compound & space group & system & functional & remark & result & measured \\
\hline
VB & I4$_{1}$/amd & - & GGA-PBEsol & - & 300 K lattice-scattering resistivity in the basal plane 12.53 uOhm cm; ρ$_{c}$ (phonon-limited, 300 K) 11.72 uOhm cm; λ$_{ep}$ 0.205; electronic mean free path ℓ at 300 K 11.78 nm & VB (Cmcm): resistivity = 35 μΩ cm (293 K) \\
T′-La$_{2}$CuO$_{4}$ & I4/mmm & - & GGA-PBEsol & - & 300 K lattice-scattering resistivity in the basal plane 18.15 uOhm cm; ρ$_{c}$ (phonon-limited, 300 K) 19810 uOhm cm; λ$_{ep}$ 0.173; electronic mean free path ℓ at 300 K 14.61 nm & - \\
PdNiIn3 & P3m1 & - & r2SCAN meta-GGA & - & 300 K lattice-scattering resistivity in the basal plane 7.164 uOhm cm; ρ$_{c}$ (phonon-limited, 300 K) 11.02 uOhm cm; λ$_{ep}$ 0.197; electronic mean free path ℓ at 300 K 19.35 nm & - \\
Ru$_{2}$NiAl$_{3}$ & P4/mmm & - & GGA-PBEsol & - & 300 K lattice-scattering resistivity in the basal plane 9.601 uOhm cm; ρ$_{c}$ (phonon-limited, 300 K) 16.48 uOhm cm; λ$_{ep}$ 0.269; electronic mean free path ℓ at 300 K 9.896 nm & - \\
Sc$_{2}$CuGa$_{3}$ & P3m1 & - & r2SCAN meta-GGA & - & 300 K lattice-scattering resistivity in the basal plane 16.53 uOhm cm; ρ$_{c}$ (phonon-limited, 300 K) 54.03 uOhm cm; λ$_{ep}$ 0.105; electronic mean free path ℓ at 300 K 20.21 nm & - \\
V$_{3}$Nb$_{3}$Ir$_{2}$ & R32 & - & r2SCAN meta-GGA & - & 300 K lattice-scattering resistivity in the basal plane 23.66 uOhm cm; ρ$_{c}$ (phonon-limited, 300 K) 23.69 uOhm cm; λ$_{ep}$ 0.318; electronic mean free path ℓ at 300 K 6.541 nm & - \\
TiMoN$_{2}$ & P312 & - & r2SCAN meta-GGA & - & 300 K lattice-scattering resistivity in the basal plane 69.52 uOhm cm; ρ$_{c}$ (phonon-limited, 300 K) 123.6 uOhm cm; λ$_{ep}$ 0.674; electronic mean free path ℓ at 300 K 2.849 nm & - \\
W$_{4}$ZnGeC$_{2}$ & P$\bar{6}$m2 & - & r2SCAN meta-GGA & - & 300 K lattice-scattering resistivity in the basal plane 27.82 uOhm cm; ρ$_{c}$ (phonon-limited, 300 K) 252.0 uOhm cm; λ$_{ep}$ 0.905; electronic mean free path ℓ at 300 K 3.145 nm & - \\
Y$_{2}$Ir$_{3}$Cu & R$\bar{3}$m & - & r2SCAN meta-GGA & - & 300 K lattice-scattering resistivity in the basal plane 38.60 uOhm cm; ρ$_{c}$ (phonon-limited, 300 K) 37.52 uOhm cm; λ$_{ep}$ 0.542; electronic mean free path ℓ at 300 K 3.450 nm & - \\
Ti$_{6}$ZrMoC$_{4}$ & R3m & - & r2SCAN meta-GGA & - & 300 K lattice-scattering resistivity in the basal plane 117.8 uOhm cm; ρ$_{c}$ (phonon-limited, 300 K) 117.2 uOhm cm; λ$_{ep}$ 0.582; electronic mean free path ℓ at 300 K 2.057 nm & - \\
Zr2SbS & R3m & on the lattice of Ti2SbS & GGA-PBEsol & - & 300 K lattice-scattering resistivity in the basal plane 15.97 uOhm cm; ρ$_{c}$ (phonon-limited, 300 K) 15.01 uOhm cm; λ$_{ep}$ 0.423; electronic mean free path ℓ at 300 K 7.762 nm & - \\
Ru2CuAl3 & P4/mmm & - & r2SCAN meta-GGA & - & 300 K lattice-scattering resistivity in the basal plane 6.472 uOhm cm; ρ$_{c}$ (phonon-limited, 300 K) 12.35 uOhm cm; electronic mean free path ℓ at 300 K 18.66 nm & - \\
ZrHf$_{3}$N$_{4}$ & I4/mmm & constrained to the ZrTi$_{3}$N$_{4}$ lattice & r2SCAN meta-GGA & - & 300 K lattice-scattering resistivity in the basal plane 8.612 uOhm cm; ρ$_{c}$ (phonon-limited, 300 K) 9.372 uOhm cm; λ$_{ep}$ 0.679; electronic mean free path ℓ at 300 K 7.498 nm & - \\
IrRh & R$\bar{3}$m & - & r2SCAN meta-GGA & - & 300 K lattice-scattering resistivity in the basal plane 5.590 uOhm cm; ρ$_{c}$ (phonon-limited, 300 K) 5.891 uOhm cm; λ$_{ep}$ 0.440; electronic mean free path ℓ at 300 K 7.006 nm & - \\
Ca$_{3}$AgAl$_{3}$Sn$_{2}$ & P$\bar{6}$2m & - & r2SCAN meta-GGA & - & 300 K lattice-scattering resistivity in the basal plane 33.55 uOhm cm; ρ$_{c}$ (phonon-limited, 300 K) 31.83 uOhm cm; λ$_{ep}$ 0.266; electronic mean free path ℓ at 300 K 12.41 nm & - \\
ZnCu & P$\bar{6}$m2 & - & GGA-PBEsol & - & 300 K lattice-scattering resistivity in the basal plane 4.513 uOhm cm; ρ$_{c}$ (phonon-limited, 300 K) 3.349 uOhm cm; λ$_{ep}$ 0.281; electronic mean free path ℓ at 300 K 19.93 nm & ZnCu (Pm-3m): resistivity = 5 μΩ cm; ZnCu (β, Pm-3m): resistivity = 4 μΩ cm (298 K, ordered, approximate, read from composition curve) \\
YB$_{2}$C$_{2}$ & P4/mbm & constrained to the LaB$_{2}$C$_{2}$ lattice & r2SCAN meta-GGA & - & 300 K lattice-scattering resistivity in the basal plane 31.57 uOhm cm; ρ$_{c}$ (phonon-limited, 300 K) 40.70 uOhm cm; λ$_{ep}$ 0.833; electronic mean free path ℓ at 300 K 4.915 nm & unstrained YB2C2 (P4/mbm): electron–phonon coupling constant = 0.4 (polycrystal, by McMillan's formula, McMillan formula with Tc = 1.0 K) \\
ZrMoP & P$\bar{6}$2m & - & GGA-PBEsol & - & 300 K lattice-scattering resistivity in the basal plane 76.34 uOhm cm; ρ$_{c}$ (phonon-limited, 300 K) 32.09 uOhm cm; λ$_{ep}$ 0.266; electronic mean free path ℓ at 300 K 6.063 nm & - \\
Ti2IrSi2 & P4/mbm & - & GGA-PBEsol & doubtful & 300 K lattice-scattering resistivity in the basal plane 151.3 uOhm cm; ρ$_{c}$ (phonon-limited, 300 K) 47.55 uOhm cm; λ$_{ep}$ 0.329; electronic mean free path ℓ at 300 K 3.309 nm & - \\
B1 HfN & - & uniaxial strain ∥ [111]: -0.8% & r2SCAN meta-GGA & - & 300 K lattice-scattering resistivity in the basal plane 15.23 uOhm cm; ρ$_{c}$ (phonon-limited, 300 K) 15.51 uOhm cm; λ$_{ep}$ 0.945; electronic mean free path ℓ at 300 K 4.420 nm & unstrained HfN (Fm-3m): resistivity = 32 μΩ cm (300 K); unstrained HfN (cubic, Fm-3m): resistivity = 33 μΩ cm (298 K) \\
Mo$_{2}$Rh & I4/mmm & - & GGA-PBEsol & - & 300 K lattice-scattering resistivity in the basal plane 7.975 uOhm cm; ρ$_{c}$ (phonon-limited, 300 K) 11.65 uOhm cm; λ$_{ep}$ 0.337; electronic mean free path ℓ at 300 K 11.30 nm & - \\
HfTiZnIn & P4mm & - & r2SCAN meta-GGA & - & 300 K lattice-scattering resistivity in the basal plane 38.33 uOhm cm; ρ$_{c}$ (phonon-limited, 300 K) 112.8 uOhm cm; λ$_{ep}$ 0.638; electronic mean free path ℓ at 300 K 3.230 nm & - \\
SrMgAu2Ge2 & P-3m1 & - & r2SCAN meta-GGA & - & 300 K lattice-scattering resistivity in the basal plane 34.51 uOhm cm; ρ$_{c}$ (phonon-limited, 300 K) 81.69 uOhm cm; λ$_{ep}$ 0.998; electronic mean free path ℓ at 300 K 5.111 nm & - \\
YScCu & I4mm & - & r2SCAN meta-GGA & - & 300 K lattice-scattering resistivity in the basal plane 97.02 uOhm cm; λ$_{ep}$ 0.664; electronic mean free path ℓ at 300 K 1.819 nm & - \\
body-centered cubic Ta & - & uniaxial strain ∥ [111]: +1.2% & r2SCAN meta-GGA & - & 300 K lattice-scattering resistivity in the basal plane 14.80 uOhm cm; ρ$_{c}$ (phonon-limited, 300 K) 14.74 uOhm cm; λ$_{ep}$ 1.036; electronic mean free path ℓ at 300 K 3.279 nm & unstrained Ta (Im-3m): resistivity = 12.5 μΩ cm, resistivity = 12.3 μΩ cm (293 K), electron–phonon coupling constant = 0.68 (tunnelling) \\
IrNi & R$\bar{3}$m & - & GGA-PBEsol & - & 300 K lattice-scattering resistivity in the basal plane 10.56 uOhm cm; ρ$_{c}$ (phonon-limited, 300 K) 9.622 uOhm cm; λ$_{ep}$ 0.431; electronic mean free path ℓ at 300 K 4.704 nm & - \\
Hf$_{4}$CN$_{3}$ & P4/mmm & - & r2SCAN meta-GGA & - & 300 K lattice-scattering resistivity in the basal plane 16.00 uOhm cm; ρ$_{c}$ (phonon-limited, 300 K) 18.27 uOhm cm; λ$_{ep}$ 0.724; electronic mean free path ℓ at 300 K 5.525 nm & - \\
BaSrZn$_{2}$SiGa & P3m1 & constrained to the BaSrZn$_{2}$SiSn lattice & r2SCAN meta-GGA & - & 300 K lattice-scattering resistivity in the basal plane 56.21 uOhm cm; ρ$_{c}$ (phonon-limited, 300 K) 260.6 uOhm cm; λ$_{ep}$ 0.459; electronic mean free path ℓ at 300 K 3.644 nm & - \\
CaRh$_{3}$Ga$_{2}$ & P6/mmm & constrained to the LaRh$_{3}$Ga$_{2}$ lattice & GGA-PBEsol & - & 300 K lattice-scattering resistivity in the basal plane 82.41 uOhm cm; ρ$_{c}$ (phonon-limited, 300 K) 9.200 uOhm cm; λ$_{ep}$ 1.136; electronic mean free path ℓ at 300 K 6.764 nm & - \\
LaC & I4/mmm & - & GGA-PBEsol & - & 300 K lattice-scattering resistivity in the basal plane 49.92 uOhm cm; ρ$_{c}$ (phonon-limited, 300 K) 6.358 uOhm cm; λ$_{ep}$ 0.343; electronic mean free path ℓ at 300 K 8.269 nm & - \\
MgRhCu$_{2}$ & P4/mmm & - & r2SCAN meta-GGA & - & 300 K lattice-scattering resistivity in the basal plane 7.817 uOhm cm; ρ$_{c}$ (phonon-limited, 300 K) 9.414 uOhm cm; λ$_{ep}$ 0.214; electronic mean free path ℓ at 300 K 12.62 nm & - \\
LaIrAl5 & P4/mmm & - & r2SCAN meta-GGA & - & 300 K lattice-scattering resistivity in the basal plane 10.68 uOhm cm; ρ$_{c}$ (phonon-limited, 300 K) 36.16 uOhm cm; λ$_{ep}$ 0.267; electronic mean free path ℓ at 300 K 14.43 nm & - \\